DFT results

compound, symmetry, system, method, remark, result, observed
Mo2WGe2, No. 127, -, r²SCAN, -, elastic tensor component C33 297.1 GPa; elastic tensor component C44 131.1 GPa; Poisson's ratio (Voigt–Reuss–Hill average) 0.361; v_L (polycrystal) 5.314 km/s; polycrystalline transverse sound velocity 2.481 km/s; Debye temperature derived from elastic moduli 335.9 K, -
Zn2GaAl, No. 12, (001)-plane biaxial strain: -2.4%, r²SCAN, "doubtful: the k-mesh, or the interpolation on it, may be too coarse", N(E) within ~0.2 eV of E_F 0.261 states/eV per atom; Fermi-surface average of v_F 14.59 10⁵ m/s, -
Cu4Zr2Te5S, No. 8, -, SCAN+rVV10, -, calculated bandgap 0.20 eV, -
FeMoSe4Cl, P4/nmm, -, HSE, -, net magnetization 0.00 μB/atom, -
Mg2Hg3Se4Te, Imm2, -, MACE-MPA-0 (machine-learned potential), without LO-TO splitting, highest Γ-point phonon frequency 264 cm⁻¹, -
wolframite-type InVO4, -, (001)-plane biaxial strain: +1.6%, PET-OMAD-S (machine-learned potential), -, volume per atom 11.2 Å³ per atom, unstrained InVO4 (Cmcm): volume = 13.53 Å³/atom (diffraction)
Ti3Pt2NiGe3, P3m1, -, GGA-PBEsol, -, effective mass of electrons 1.88 m0, -
AuScO2, No. 166, with the lattice vectors of AgScO2, HSE, -, Debye temperature derived from elastic moduli 351.6 K, -
MgIr2Se6, No. 65, -, r²SCAN, -, N(E) within ~0.4 eV of E_F 0.797 states/eV per atom, -
Pd4Te3SeCl8, Cm, -, rev-vdW-DF2, -, hole effective mass m_h* harmonically averaged over directions 0.963 m0, -
PbCdSn2TeSe3, No. 69, -, r²SCAN, -, mass per unit volume 6.821 g cm⁻³; mean nearest-neighbour distance 2.981 angstrom; a 8.568 angstrom; b lattice parameter 12.26 angstrom; c lattice constant 17.09 angstrom, -
CoSnO3, No. 148, uniaxially strained by -2% along [0001], GGA-PBEsol, -, net magnetization 0.60 μB/atom, -